DFT results

| formula | space group | system | method | remark | result | expt. |
|---|---|---|---|---|---|---|
| ordered Sr0.5Ca0.5RuO3 | I-42m, #121 | +3% biaxial strain in the (001) plane | DFT (PBEsol) | - | mean atomic volume 11.8 Å³ per atom | - |
| ordered Ga0.125Sc0.75In0.125N | C2/m, #12 | - | DFT (PBEsol) | - | directional harmonic mean hole mass ⟨1/mh*⟩⁻¹ 0.328 mₑ | - |
| LaNi2Sn2 | I4/mmm | - | DFT (PBEsol) | - | formation energy per atom -0.56 eV/atom | - |
| NbW2 | Fmmm, #69 | - | DFT (PBEsol) | - | mean atomic volume 16.2 Å³ per atom | - |
| ZrMoCN | P3m1, #156 | - | SevenNet-l3i5 (machine-learned potential) | - | lowest zone-center optical phonon frequency (negative if imaginary) 96.77 cm-1 | - |
| MnZnPBr | R3m, #160 | - | DFT (LDA) | - | magnetization M 1.21 μ_B/atom | - |
| PtMn3 | Pm-3m | - | SCAN | not the ground state | average DOS within approximately ±0.2 eV of the Fermi level 1.069 states/eV per atom; average vF 2.983 10⁵ m/s; degree of spin polarisation around EF 30.00 %; largest atomic spin magnetic moment 3.130 μ_B | ordered moment = 3 μB (cubic, for Mn, 77 K) |
| Zr3Si3N8 | P-6, #174 | - | PET-OMat-S (machine-learned potential) | without LO-TO splitting | highest optical phonon frequency at Γ 923 cm-1 | - |
| WGeSn | C2/m, #12 | - | DFT (PBE) | - | average DOS within approximately ±0.2 eV of the Fermi level 0.321 states/eV per atom | - |
| Ni3Sb | P6_3/mmc, #194 | +1.5% biaxial strain in the (0001) plane | DFT (r2SCAN) | - | mean atomic volume 12.7 Å³ per atom | unstrained Ni3Sb (Pmmn): volume = 13.02 Å³/atom (diffraction) |
| ordered LiTa0.5Nb0.5O3 | R3, #146 | +4.5% uniaxial strain along [1-100] | DFT (PBEsol) | - | electron band mass 0.84 mₑ | - |
| Mo2ZrN3 | P6_3/mmc, #194 | - | PET-MAD-S 1.6 (machine-learned potential) | - | lowest zone-center optical phonon frequency (negative if imaginary) 70.18 cm-1 | - |
| Se | P3_121, #152 | at 1.5 GPa | hybrid DFT (HSE06) | - | calculated smallest valence-to-conduction band gap at the same k-point 0.899 eV | Se (β, P21/c) at ambient pressure: band gap = 1.74 eV |
| wurtzite AlN | P63mc | +2% uniaxial strain along [0001], other dimensions held | MEAM (force field) | - | lowest zone-center optical phonon frequency (negative if imaginary) 183.3 cm-1 | - |
| Hf2Mo2CN3 | P-6m2, #187 | +3% uniaxial strain along [11-20] | DFT (PBEsol) | - | length of lattice vector a 2.984 Å; unit-cell edge length c 11.27 Å; theoretical density 11.33 g/cc; average nearest-neighbor distance ⟨dNN⟩ 2.225 Å; minimum first-shell distance around Hf 2.235 Å; longest Hf bond length in the first coordination shell 2.260 Å | - |
| Sr2MnAlF9 | P2_1, #4 | - | PBE+U | - | magnetization M 0.39 μ_B/atom | - |